Calculated properties

crystal  symmetry  system  observed  method  theoretical band-gap energy [eV]
orthorhombic LiGaSeS  I2₁2₁2₁  -  -  QSGW  4.73
NbWRuC3  Amm2  -  -  HISS  0.00
B2 CoGa  Pm3̄m  +1% equibiaxial strain in (111)  -  LAK  0.00
trigonal BeZn₂Te₃  P3m1  pressurized to 1 GPa  -  HSE06  2.73
cubic Bi₁₂SnO₂₀  I23  [111] axis strained by -3.6%, remaining dimensions unchanged  unstrained Bi12SnO20 (I23): band gap = 2.86 eV (powder, 295 K, diffuse reflectance)  LDA  2.10
trigonal In₂GaNSb₂  P3m1  -1.5% equibiaxial strain in (112̄0)  -  HSEsol  0.00
tetragonal AgCd₂GaTe₄  I4̄2m  +1% equibiaxial strain in (001)  -  DD-r2SCANH  1.49
rhombohedral Cd₂Zn₂S₃Te  R3m  -  -  B3PW91  0.86